{"compound": "Be2Mg3SSe4", "space_group": "I-4m2", "method": "PET-MAD-S 1.6 (machine-learned potential)", "bulk modulus [GPa]": 58}
{"compound": "ordered Ba0.5Sr0.5LaNO", "space_group": "R3m", "system": "R3m-type order, 20% pairs of dissimilar atoms", "method": "HSE06", "lattice constant a [Å]": 3.751, "lattice constant c [Å]": 37.19, "density [g/cm³]": 6.186, "mean distance to the nearest neighbour [Å]": 2.564}
{"compound": "GeBrF3", "space_group": "Cmc21", "system": "pressurized to 3 GPa", "method": "TASK", "remark": "doubtful", "hole mass (harmonic mean over directions) [m_e]": 3.644}
{"compound": "NbNi2CoAl2", "space_group": "Pmma", "method": "PBEsol", "volume [Å³/atom]": 12.3}
{"compound": "La2Zr2O7", "space_group": "C2/m", "system": "+3% equibiaxial strain in (001), other strain components zero", "method": "r2SCAN", "electron effective mass [m_e]": 0.55}
{"compound": "C8H6S2", "space_group": "P21/c", "method": "DD-r2SCANH", "calculated band gap [eV]": 4.77}
{"compound": "C12H14N2O2Se4", "space_group": "P21/c", "system": "using the C12H14N2O2S4 cell parameters", "method": "DSH+SOC", "calculated band gap [eV]": 2.62}
{"compound": "C15 HfNi2", "space_group": "Fd-3m", "method": "PBEsol", "density of states within about 0.2 eV of the Fermi level [states/eV per atom]": 0.648, "shear modulus (Hill average) [GPa]": 93.25, "Young's modulus (Hill average) [GPa]": 241.7, "elastic constant C11 [GPa]": 307.3, "elastic constant C12 [GPa]": 142.5, "elastic constant C44 [GPa]": 101.3}
{"compound": "L10 AuCu", "space_group": "P4/mmm", "method": "HSEsol", "calculated band gap [eV]": 0.00}
{"compound": "beta-Mn2V2O7", "space_group": "C2/m", "method": "PET-OMat-S (machine-learned potential)", "remark": "without LO-TO splitting", "highest zone-center phonon [cm-1]": 853}
{"compound": "Mg3Cu4In", "space_group": "I4/mmm", "method": "HSE06", "bulk modulus [GPa]": 75}
{"compound": "MgCd2HgS4", "space_group": "P3m1", "system": "on the lattice of MgCd2HgSe4", "method": "HSE06", "calculated smallest direct gap [eV]": 1.512, "shear modulus (Hill average) [GPa]": 20.31, "Young's modulus (Hill average) [GPa]": 50.09, "elastic constant C11 [GPa]": 60.39, "elastic constant C12 [GPa]": 20.00, "elastic constant C13 [GPa]": 14.05}
{"compound": "Bi2CN2O2", "space_group": "P-3m1", "method": "PBEsol", "calculated smallest direct gap [eV]": 2.329}
{"compound": "ordered GaTe0.5Se0.5", "space_group": "P-6m2", "method": "BLYP+D3(BJ)", "remark": "doubtful: it relaxed to a cell whose proportions differ from the given one's by over 8%", "shear modulus (Hill average) [GPa]": 22.98, "Young's modulus (Hill average) [GPa]": 57.52, "elastic constant C11 [GPa]": 84.73, "elastic constant C12 [GPa]": 24.81, "elastic constant C13 [GPa]": 19.15, "elastic constant C33 [GPa]": 58.63}
{"compound": "Cd5Zn2Se7", "space_group": "R3m", "system": "+0.5% biaxial strain parallel to (0001)", "method": "PBEsol", "hole mass (harmonic mean over directions) [m_e]": 0.170, "energy relative to the unstrained cell [meV/atom]": 0.250, "mean in-plane stress, positive in tension [GPa]": 0.446}
{"compound": "TaCu5", "space_group": "P4/mmm", "method": "HSE06", "density of states within about 0.2 eV of the Fermi level [states/eV per atom]": 0.379}
{"compound": "La3In2Ga", "space_group": "P-3m1", "system": "-0.8% biaxial strain parallel to (11-20)", "method": "mBEEF", "density of states within about 0.2 eV of the Fermi level [states/eV per atom]": 0.528}
{"compound": "infinite-layer YNiO2", "method": "r2SCAN", "remark": "doubtful", "largest spin moment on one atom [μB]": 0.868}
{"compound": "Co", "space_group": "Fm-3m", "method": "LDA", "bulk modulus [GPa]": 260, "experimental value": "bulk modulus 182 GPa (300 K)"}
{"compound": "YAu3As2", "space_group": "C2/m", "method": "optPBE-vdW", "density of states within about 0.4 eV of the Fermi level [states/eV per atom]": 0.219}
{"compound": "ordered AgAsSe0.5S0.5", "space_group": "Pc", "method": "SevenNet-l3i5 (machine-learned potential)", "remark": "doubtful: it includes the strain energy of another functional's geometry", "formation energy [eV/atom]": 0.05}
{"compound": "vacancy-ordered double perovskite Rb2SeBr6", "system": "uniaxially strained by +2.4% along [111], zero transverse strain", "method": "PBEsol", "remark": "doubtful", "electron effective mass [m_e]": 0.35}
{"compound": "Rb2TlScCl6", "space_group": "P4/mmm", "method": "rev-vdW-DF2", "volume [Å³/atom]": 32.7}
{"compound": "Ag2CdSiS3Te", "space_group": "Cm", "method": "vdW-DF-cx", "calculated smallest direct gap [eV]": 0.722}